## Na5Mg7Ag2Sb7 in Pm
r2SCAN results
formation energy: -0.52 eV per atom

## rhombohedral Sc₂AsS in R3̄m
r2SCAN results
magnetic moment: 0.00 μB per atom

## SrAl2Sb2O7 in R32
r2SCAN results
depth of absorption at 30.4 nm by TDDFT: 28.5 nm
depth of absorption at 58.4 nm by TDDFT: 12.8 nm
reflectance at 30.4 nm by TDDFT: 0.48 %
reflectance at 58.4 nm by TDDFT: 4.9 %

## La5Sn3 in I4/mcm
r2SCAN, from the Fermi surface results
mean plasma frequency: 1.86 eV

## Tl3TaO4 in P63/m
r2SCAN results
magnetic moment: 0.00 μB per atom

## rhombohedral K₂Sn₂O₃
r2SCAN+rVV10 results
asymmetry η of the gradient at K: 0.00
quadrupole coupling of ³⁹K: 4.97 MHz

## orthorhombic LuOsB₂ in Pnma
r2SCAN results
formation energy: -0.69 eV per atom

## tetragonal Mo₃Si₄ in I4/mmm
r2SCAN+rVV10 results
magnetic moment: 0.00 μB per atom

## GaBr2O4(ClO2) in C2
r2SCAN results
volume: 18.6 Å³ per atom

## NaMgSb in F-43m
r2SCAN results
volume: 27.8 Å³ per atom
experimental value: NaMgSb (P4/nmm): volume 27.57 Å³/atom (diffraction)

## rhombohedral CsTlGe₂I₆ in R3
r2SCAN+rVV10 results
formation energy: -0.68 eV per atom

## orthorhombic Mn₂BiSb in Pmmn
r2SCAN results
density: 7.97 g/cm³
energy above competing phases: -2 meV/atom
cohesive energy: 2.96 eV/atom
states at Fermi level: 0.41 per eV per atom

## AlB2-type MgB2 in P6/mmm
r2SCAN results
density: 2.66 g/cm³
states at Fermi level: 0.22 per eV per atom
experimental value: density 2.63 g/cm³ (X-ray density)

## orthorhombic Rb₄MgZnO₄ in I222
GW (G₀W₀@r2SCAN) results
calculated band gap: 4.74 eV

## Ca2TaNbN4 in R-3m
r2SCAN+rVV10 results
magnetic moment: 0.00 μB per atom

## Th3ZrO8 in I-42m
r2SCAN results
formation energy: -4.02 eV per atom